First-principles data

| compound | space group | system | method | result | measured |
|---|---|---|---|---|---|
| BaSrAl₄O₈ | Imm2 | - | DFT-r2SCAN | net magnetic moment 0.00 μB per atom | - |
| Rb₃NiO₂(O₂)₂ | P1 | - | r2SCAN+U | density 3.39 g/cm³; energy above competing phases 46 meV/atom | - |
| MgMnO₂ | R-3m | - | r2SCAN+U | net magnetic moment 0.00 μB per atom | - |
| LiSr₄As₂Te | I4/mcm | - | DFT-PBE | calculated band gap 0.00 eV | - |
| TiIF₃ | Cmcm | - | r2SCAN+D4 | density 3.50 g/cm³; energy above competing phases 55 meV/atom | - |
| Cd₂UF₈ | I-42m | - | r2SCAN+U | density 6.30 g/cm³ | - |
| Cs2MoO2S2 | C2/c | - | DFT-HSE06 | calculated band gap 3.07 eV | - |
| (C4H4N2)(C2Cl2) | Pmmm | - | r2SCAN+D4 | volume 24.1 Å³ per atom | - |
| AgIBr | Cmce | - | r2SCAN+rVV10 | calculated least direct gap 1.49 eV | - |
| Ba2LuBeO3(BO3) | Cm | - | DFT-r2SCAN | volume 13.8 Å³ per atom | - |
| HgBrCl | Pnma | - | rev-vdW-DF2 | density 5.87 g/cm³; energy above competing phases 8 meV/atom | HgBrCl (phase not stated): density = 5.72 g/cm³ |
| Lu₂CSe | R-3m | - | DFT-HSE06 | calculated least direct gap 0.91 eV | - |
| elpasolite Rb₂NaYF₆ | - | - | DD-r2SCANH with spin-orbit coupling | excess of the least direct gap over the band gap by DD-r2SCANH 0.00 eV | - |
| double perovskite La₂NiTiO₆ | - | - | DFT-PBE | volume 12.4 Å³ per atom | - |
| CaCl₂F₈ | P4/mcc | - | DFT-r2SCAN | density 2.53 g/cm³; energy above competing phases 44 meV/atom; cohesive energy 2.67 eV/atom | - |
| K₃Fe₄Cl₁₂ | Pm | - | r2SCAN+U+rVV10 | density 2.80 g/cm³; energy above competing phases 43 meV/atom; states at Fermi level 0.23 per eV per atom | - |
| U₂BN | R-3m | - | DFT-r2SCAN | net magnetic moment 0.00 μB per atom | - |
| IrTe₆Cl₃ | R-3c | - | r2SCAN+rVV10 | net magnetic moment 0.00 μB per atom | - |
| rutile MnO₂ | - | - | r2SCAN+U+rVV10 | largest altermagnetic splitting 0.62 eV; mean altermagnetic splitting 0.089 eV; lead of the best altermagnetic order over the best other 0.3 meV per magnetic atom | - |
| natisite-type Li₂VSiO₅ | - | - | DFT-PBE | density 3.02 g/cm³; energy above competing phases 118 meV/atom; cohesive energy 5.58 eV/atom | - |
| Hg3F2 | I4/mmm | - | r2SCAN+D4 | formation energy -1.03 eV per atom | - |
| TiTaMoB₇ | R-3m | - | DFT-r2SCAN | net magnetic moment 0.00 μB per atom | - |
| Cs₄KLiFe₂F₁₂ | R-3m | - | r2SCAN+U | volume 17.9 Å³ per atom | - |
| FeNb2S6 | P63/mcm | - | r2SCAN+rVV10 | density 4.32 g/cm³; energy above competing phases 65 meV/atom; cohesive energy 5.05 eV/atom | - |
| NaLiSi₃O₇ | Pca2₁ | - | DFT-r2SCAN | volume 12.7 Å³ per atom | - |
| Li2CoOSe | Pmma | - | DFT-r2SCAN | volume 12.2 Å³ per atom | - |
| Y₂U₂S₃ | R-3m | - | DFT-HSE06 | volume 19.7 Å³ per atom | - |
| GdAsSe | P4/nmm | wavelength: 633, thickness: 10 | DFT-r2SCAN | chroma C* 19; share of sunlight that a flat surface absorbs 48 %; transmittance of daylight through a film 10 nm thick 65 %; width of the hyperbolic range of photon energy 1.72 eV; contrast of the reflectance between polarisations at 633 nm 32 points | - |
| LiLaO₂ | P2₁/c | - | DFT-HSE06 | net magnetic moment 0.00 μB per atom | - |
| Cd₃Mn₂Te₅ | I-4m2 | - | DFT-HSE06 | calculated band gap 2.27 eV | - |
| KFe2O4 | I-4 | - | r2SCAN+U | volume 16.2 Å³ per atom | - |
| rocksalt TbTe | - | - | r2SCAN+rVV10 | formation energy -1.56 eV per atom | formation enthalpy = -340 kJ/mol (powder, 298 K, EMF of concentration cells) |